Calculated properties

1. Ba$_3$Sb in Pnma, #62: r2SCAN+rVV10 cell volume per atom 48.5 Å³ per atom
2. Pt$_5$RhZn$_4$ in P4/mmm, #123: r2SCAN cell volume per atom 14.3 Å³ per atom
3. KO$_5$RuSr$_2$ in Immm, #71: r2SCAN cell volume per atom 15.1 Å³ per atom
4. K$_2$PdTe$_2$ in Immm, #71: r2SCAN+rVV10 cell volume per atom 31.9 Å³ per atom
5. AuCa$_8$Sb$_5$ in I$\bar{4}$, #82: r2SCAN+rVV10 cell volume per atom 29.6 Å³ per atom
6. Sr2Co2CP2 in C2/m: r2SCAN cell volume per atom 17.4 Å³ per atom
7. full-Heusler Ru$_2$SnTi: r2SCAN cell volume per atom 15.3 Å³ per atom
8. C$_3$Hf$_4$Pd in R$\bar{3}$m, #166: r2SCAN cell volume per atom 14.1 Å³ per atom
9. CdPdH2F8 in C2/m: r2SCAN+rVV10 cell volume per atom 12.1 Å³ per atom
10. RbNd(CO3)2 in C2/c: r2SCAN cell volume per atom 14.5 Å³ per atom
11. Cl$_6$KSb in C2/c, #15: r2SCAN+rVV10 cell volume per atom 28.6 Å³ per atom
12. CsTlBeBr4 in P21/m: r2SCAN+rVV10 cell volume per atom 31.9 Å³ per atom
13. Hf$_3$MgN$_6$Sc$_2$ in C2/m, #12: r2SCAN cell volume per atom 11.4 Å³ per atom
14. lithium decahydro-closo-decaborate (Li$_2$B$_{10}$H$_{10}$) in P6$_4$22, #181: r2SCAN cell volume per atom 9.5 Å³ per atom; vs experimental value: volume = 9.55 Å³/atom (7 K, diffraction)
15. C$_5$H$_6$N$_2$O$_5$ in P$\bar{1}$, #2: r2SCAN+rVV10 cell volume per atom 8.8 Å³ per atom; vs experimental value: volume = 9.51 Å³/atom (298 K, diffraction)
16. CuZnZr$_4$ in I422, #97: r2SCAN cell volume per atom 19.5 Å³ per atom
17. PRhSr$_2$ in R3m, #160: r2SCAN+rVV10 cell volume per atom 30.1 Å³ per atom
18. Sn$_2$TaV$_5$ in P$\bar{4}$m2, #115: r2SCAN cell volume per atom 16.1 Å³ per atom
19. C12H18O5 in Pc: r2SCAN+rVV10 cell volume per atom 8.2 Å³ per atom
20. YHgTe2 in P-1: r2SCAN+rVV10 cell volume per atom 33.6 Å³ per atom
21. B$_4$Be$_3$Li$_6$O$_{12}$ in P$\bar{1}$, #2: r2SCAN cell volume per atom 8.5 Å³ per atom; vs experimental value: volume = 8.62 Å³/atom (293 K, diffraction)
22. Li$_2$P$_2$Pt in P4/mbm, #127: r2SCAN cell volume per atom 14.9 Å³ per atom
23. Ta6VPt in Pm-3: r2SCAN cell volume per atom 17.2 Å³ per atom
24. YSc2Ni2 in P4/mbm: r2SCAN cell volume per atom 19.1 Å³ per atom